Simulation summary

According to DFT (r2SCAN), LaSeO [Cmce] has a threshold energy for strong absorption (10 per micrometer) of 2.430 eV, a reflectance R at λ = 589 nm of 24.79 %, an optical constant n at 589 nm of 2.967, an extinction coefficient at 589 nm of 0.210, an optical constant n at 193 nm of 2.442 and an extinction coefficient at 193 nm of 1.250. At the MS-B86bl level, GeS3Zn [No. 148] shows a calculated minimum vertical band gap of 1.477 eV. At the SevenNet-0 (machine-learned potential) level, Al2IrMn2PtRu2 [No. 115] (on the lattice of Mn2IrCo2PtAl2) shows a C44 of 76.71 GPa, a Voigt-Reuss-Hill Poisson ratio ν_VRH of 0.417, a longitudinal sound speed in the polycrystalline material of 5.427 km/s, a speed of sound (shear waves, polycrystal) of 2.045 km/s and a θD from the mean sound velocity of 291.9 K. At the vdW-DF2 level, RuAg2O5 [I4mm] shows a calculated energy gap of 0.00 eV. At the DFT-PBEsol level, BaMgPb [No. 129] shows a bulk modulus of 31 GPa. At the optPBE-vdW level, KBiSTe [R3m] shows a calculated minimum vertical band gap of 1.373 eV. At the DFT-PBEsol level, C2Nb2SiTa2 [No. 160] (R3m order with 29% unlike pairs) shows a heat of formation of -0.50 eV/atom. According to TM, Heusler Au2InMn (on the lattice of MgMnAu2) has an electronic DOS in a window of about ±0.2 eV centered on the Fermi energy of 0.377 states/eV per atom, an average Fermi velocity of 8.475 10⁵ m/s, a degree of spin polarisation around EF of -26.64 % and a largest on-site spin moment of 3.797 μ_B. At the SCAN level, GaInSb2 [No. 123] (+1% uniaxial strain along [110]) shows an electronic DOS in a window of about ±0.2 eV centered on the Fermi energy of 0.558 states/eV per atom and an average Fermi velocity of 9.182 10⁵ m/s. According to MACE-MPA-0 (machine-learned potential), ThSi2-type barium digermanide [No. 141] has a bulk modulus of 47 GPa. According to PET-MAD-S 1.6+D3(BJ) (machine-learned potential), BrCN [No. 160] has a frequency of the lowest Γ-point optical mode (negative values denote imaginary frequencies) of 121.1 cm^-1. According to DFT-PBEsol, Pd6ScSi2 [No. 189] has an electronic DOS in a window of about ±0.2 eV centered on the Fermi energy of 0.266 states/eV per atom, a GH of 44.38 GPa, a Hill-averaged Young's modulus of 122.6 GPa, a C11 of 248.9 GPa, a C12 of 181.8 GPa and a C13 of 140.8 GPa. At the DFT (r2SCAN) level, Mn4CoRh7Al4 [P-43m] (on the lattice of Mn4CoCu7Al4) shows a net spin moment of 1.04 μ_B/atom. At the DFT (r2SCAN) level, Fe2LaSn [No. 194] (remark: doubtful; without LO-TO splitting) shows a maximum zone-center phonon frequency (no LO-TO splitting) of 248 cm^-1. According to DFT (LDA), xenon difluoride [No. 139] (+0.75% uniaxial strain along [001]) has an orientationally averaged effective hole mass (harmonic average) of 1.134 m_0, a strain-induced change in total energy of 0.122 meV/atom and a uniaxial normal stress (compression negative) of 0.427 GPa. According to PET-OMAD-S (machine-learned potential), Ge7SSe5Te [R3m] has a C44 of 37.81 GPa, a Voigt-Reuss-Hill Poisson ratio ν_VRH of 0.253, a longitudinal sound speed in the polycrystalline material of 3.673 km/s, a speed of sound (shear waves, polycrystal) of 2.112 km/s and a θD from the mean sound velocity of 248.5 K. At the DFT-PBEsol level, Co4MoTi5 [No. 123] (+2.25% biaxial strain in the (001) plane, other dimensions held) shows a calculated energy gap of 0.00 eV. At the TM level, Y2SnC [P63/mmc] (-3.6% uniaxial strain along [11-20]) shows a calculated energy gap of 0.00 eV. According to evGW0@r²SCAN, monoclinic indium monoselenide has a calculated energy gap of 1.81 eV. Measurements on InSe (layered bulk crystal, polytype not specified, R3m) find a band gap of 1.35 eV (optical transmission). At the PET-OMat-S (machine-learned potential) level, Hf2B3C [Imm2] (-2% uniaxial strain along [010]) shows a mean atomic volume of 9.5 Å3/atom. According to SG4, O4SnTi [No. 119] has a calculated energy gap of 2.38 eV. According to MACE-MPA-0 (machine-learned potential), CrNbTa2W6 [No. 38] (remark: without LO-TO splitting) has a maximum zone-center phonon frequency (no LO-TO splitting) of 254 cm^-1. At the DFT (LDA) level, CaF6Mo [No. 225] (remark: doubtful: it includes the strain energy of another functional's geometry) shows a heat of formation of -3.16 eV/atom. At the hybrid DFT (HSE06) level, CoNi14Pt [No. 38] shows a calculated energy gap of 0.00 eV. At the MVS level, In3La2S6Y [No. 12] shows an orientationally averaged effective hole mass (harmonic average) of 0.375 m_0. According to PET-OMat-S (machine-learned potential), InAl5As5Sb [Cm] (+1.6% uniaxial strain along [010], other dimensions held) has a strain-induced change in total energy of 2.212 meV/atom and a uniaxial normal stress (compression negative) of 1.711 GPa. At the rev-vdW-DF2 level, Pt2Se10Sn2Ta [No. 12] shows a heat of formation of -0.40 eV/atom. According to GW (G₀W₀@PBE), alpha-bismuth trifluoride has a calculated minimum vertical band gap of 5.814 eV. At the hybrid DFT (HSE06) level, Ag3SF2 [Immm] shows a calculated energy gap of 0.00 eV. At the BEEF-vdW level, Ag3TiF7 [R3m] shows a median optical transition energy E_med of 7.034 eV. At the DFT (r2SCAN) level, In3Bi6SbAs2 [C2/m] shows an electronic DOS in a window of about ±0.4 eV centered on the Fermi energy of 0.519 states/eV per atom. According to DFT (r2SCAN), Cd2LaRh [No. 63] (+2% uniaxial strain along [010]) has a unit-cell parameter a of 4.291 Å, a unit-cell parameter b of 10.03 Å, a c lattice constant of 8.546 Å, a volumetric mass density of 8.431 g cm⁻³, a nearest-neighbor distance averaged over all atoms of 2.710 Å and a shortest Rh–X distance (X in the first shell) of 2.584 Å.